Calculated properties

Formula  Space group  lab value  Functional  Result
Am4Cm6O19  Cm, monoclinic  -  r2SCAN meta-GGA  ΔHf (incl. SOC) -3.217 eV/atom; DOS at EF with SOC 0.41 per eV per atom
LaCdTl  P63/mmc  -  r2SCAN meta-GGA  mean La Bader volume 25.5 Å^3; mean Cd Bader volume 26.2 Å^3; mean Tl Bader volume 33.2 Å^3
La2TiCuAs2O2  P-4m2, tetragonal  -  r2SCAN meta-GGA  magnetic moment 0.0 μ_B/atom
YInTe2  R-3m, rhombohedral  -  HSE06 hybrid DFT  calculated minimum direct band gap 1.24 eV; calculated fundamental gap including spin–orbit effects 0.16 eV; calculated SOC-corrected minimum direct gap 1.14 eV
Ni2B  P-1, triclinic  -  r2SCAN meta-GGA  shortest B–B distance 1.81 angstrom; shortest Ni–B distance 1.99 angstrom
Hf2Co6B  Fm-3m, cubic  -  r2SCAN meta-GGA  Hf magnetic moment -0.19 μB; Co magnetic moment 0.70 μB; B magnetic moment -0.06 μB
Ag2Mo2O7  C2/m  Ag2Mo2O7 (P-1): smallest direct gap 2.71 eV (diffuse reflectance)  r2SCAN meta-GGA  calculated minimum direct band gap 2.23 eV
AgBiSn2Se4  P2/m, monoclinic  -  r²SCAN+rVV10  single-crystal elastic constant C46 13.3 GPa
BaCa2LaNi  P4/mmm, tetragonal  -  r2SCAN meta-GGA  hyperbolic spectral bandwidth Δ(ħω) 0.00 eV; average interband dielectric loss factor ε″ over the 800–2500 nm band 27
Fe4Ge  I4/m, tetragonal  -  r2SCAN meta-GGA  iron 3d occupation number per atom 6.8; centroid of the occupied Fe 3d PDOS (EF = 0) -2.60 eV; germanium 4s occupation number per atom 1.5; centroid of the occupied Ge 4s PDOS (EF = 0) -9.74 eV; germanium 4p occupation number per atom 3.3; centroid of the occupied Ge 4p PDOS (EF = 0) -4.53 eV
Cs3SnCl7  P4/mbm, tetragonal  -  r²SCAN+rVV10  shortest Sn–Cl distance 2.43 angstrom; shortest Cs–Cl distance 3.42 angstrom
Mg2AuInSe4  I-42m, tetragonal  -  r²SCAN+rVV10  mean Mg Bader volume 6.8 Å^3; mean Au Bader volume 28.1 Å^3; mean In Bader volume 20.8 Å^3; mean Se Bader volume 37.4 Å^3
CsRbNa2S2  P4mm, tetragonal  -  HSE06 hybrid DFT  calculated minimum direct band gap 3.56 eV; calculated fundamental gap including spin–orbit effects 3.42 eV
BaAg3Sb2  P-3m1  -  r²SCAN+rVV10  average interband dielectric loss factor ε″ over the 800–2500 nm band 12
Zn2FeV3O8  R-3m  -  r²SCAN+U  vanadium electric field gradient (Vzz) -8.14 ×10²¹ V/m²; quadrupole asymmetry parameter for vanadium 0.21; absolute value of eQV_zz/h at the vanadium nucleus 10.2 MHz; highest nuclear quadrupole resonance frequency of vanadium 2.18 MHz
Ca2RuRh3Si4  P-4m2, tetragonal  -  r2SCAN meta-GGA  single-crystal elastic constant C11 245 GPa; single-crystal elastic constant C12 107 GPa; single-crystal elastic constant C13 73.4 GPa; single-crystal elastic constant C33 182 GPa; single-crystal elastic constant C44 74.2 GPa; single-crystal elastic constant C66 122 GPa
La2Au2Al  C2/m, monoclinic  -  r2SCAN meta-GGA  ρλ along the worst axis 25.9 ×10⁻¹⁶ Ω m²; charge-current spin polarization Pj 4 %
CdF4  C2/m, monoclinic  -  r²SCAN+rVV10  mean Cd Bader volume 14.7 Å^3; mean F Bader volume 12.7 Å^3
SrPbCr2O8  P-3m1, trigonal  -  r²SCAN with spin–orbit coupling  r2SCAN-calculated gap including spin-orbit effects 2.50 eV
Cs2KCrCl6  Fm-3m, cubic  -  r²SCAN+U+rVV10  highest nuclear quadrupole resonance frequency of chlorine 11.1 MHz
KBiCdCl6  P-31c, trigonal  -  r²SCAN shifted to the HSE06 gap with spin–orbit coupling  long-wavelength limit of the optical refractive index n∞ 1.87; optical permittivity ε_opt 3.50; index of refraction at 589 nm 1.94; birefringence Δn at long wavelengths 0.038; refractive-index anisotropy at 589 nm 0.045; Abbe value 17
SrCuBe2F8  C2/m, monoclinic  -  HSE06 hybrid DFT  calculated band gap 4.8 eV
Rb2LiInBr6  Fm-3m, cubic  -  r²SCAN+rVV10  DOS effective mass md* of the conduction band 0.38 m₀; effective density of states in the conduction band at 300 K 5.8e+18 cm⁻³; energy offset of the second conduction band from the first 2.93 eV; mh 1.5 m₀; hole DOS effective mass 6.0 m₀; Nv at 300 K 3.7e+20 cm⁻³
InSbS2  R-3m, rhombohedral  -  r²SCAN+rVV10  ratio of absorption cross-section to particle volume for a small sphere suspended in water at wavelengths of 400 to 700 nm 24 μm²/μm³; ratio of absorption cross-section to particle volume for a small sphere suspended in water at wavelengths of 700 to 1350 nm 13 μm²/μm³
NiRhTaO6  P4_2nm, tetragonal  -  r²SCAN+U  oxygen 2p occupation number per atom 4.9; mean energy of the filled oxygen 2p states measured from the valence band edge -3.30 eV
MgZr5  P4/mmm  -  r2SCAN meta-GGA  shortest Mg–Mg distance 3.17 angstrom; shortest Zr–Zr distance 3.17 angstrom
YMg5Pt2  Immm, orthorhombic  -  r2SCAN meta-GGA  interband contribution to ε2 at 0.5 eV 93; interband contribution to ε2 at 0.75 eV 48; interband contribution to ε2 at 1 eV 38; interband contribution to ε2 at 1.25 eV 27; interband contribution to ε2 at 1.5 eV 20; interband contribution to ε2 at 2 eV 13
MgCoF5  C2/c, monoclinic  -  HSE06 hybrid DFT  calculated band gap 4.2 eV
Pd2HfSb  P4/mmm  -  r2SCAN meta-GGA  average interband dielectric loss factor ε″ over the 800–2500 nm band 17
C12H12CdN10O2  P2_1/c, monoclinic  volume 9.88 Å³/atom (296 K, diffraction)  r²SCAN+rVV10  atomic volume 10 Å³/atom
Sc6PtSb2  P-62m, hexagonal  -  r2SCAN meta-GGA  shortest Sc–Pt distance 2.72 angstrom; shortest Sc–Sb distance 2.99 angstrom
VMnRuGa  P4mm, tetragonal  -  r2SCAN meta-GGA  vanadium 3d occupation number per atom 3.8; centroid of the occupied V 3d PDOS (EF = 0) -2.50 eV; manganese 3d occupation number per atom 5.7; centroid of the occupied Mn 3d PDOS (EF = 0) -3.15 eV; ruthenium 4d occupation number per atom 7.4; centroid of the occupied Ru 4d PDOS (EF = 0) -3.11 eV